Calculated properties

Sr2AlO4 (I4/mmm, tetragonal) by r²SCAN -> average volume per atom 12.9 Å^3/atom
HgSnS (Cmme, orthorhombic) by r2SCAN+rVV10 -> average volume per atom 24.9 Å^3/atom
Cu3TaSe3S (R3m, rhombohedral) by HSE -> average volume per atom 23.2 Å^3/atom
Na3Tl (I4/mmm, tetragonal) by r²SCAN -> average volume per atom 29.1 Å^3/atom
GeV3O9 (P4/ncc, tetragonal) by r2SCANh -> average volume per atom 13.9 Å^3/atom
La3SbN2 (Pmmn, orthorhombic) by r2SCAN+rVV10 -> average volume per atom 24.2 Å^3/atom
Sr2CuCoN2 (P42/mnm) by r²SCAN -> average volume per atom 17.1 Å^3/atom
GeAs2Te4 (R-3m, rhombohedral) by r²SCAN -> average volume per atom 28.9 Å^3/atom
Y5Sb4S (R-3m, rhombohedral) by r²SCAN -> average volume per atom 28.1 Å^3/atom
KAu(SO4)2 (C2/c, monoclinic) by r2SCAN+rVV10 -> average volume per atom 13.4 Å^3/atom; vs measured: volume = 13.87 Å³/atom (diffraction)
Hf2TiN2 (R-3m, rhombohedral) by r²SCAN -> average volume per atom 13.0 Å^3/atom
bismuth tungstate (Aea2, orthorhombic) by HSEsol -> average volume per atom 13.5 Å^3/atom; vs measured: Bi2WO6 (Pca21): volume = 13.55 Å³/atom (diffraction)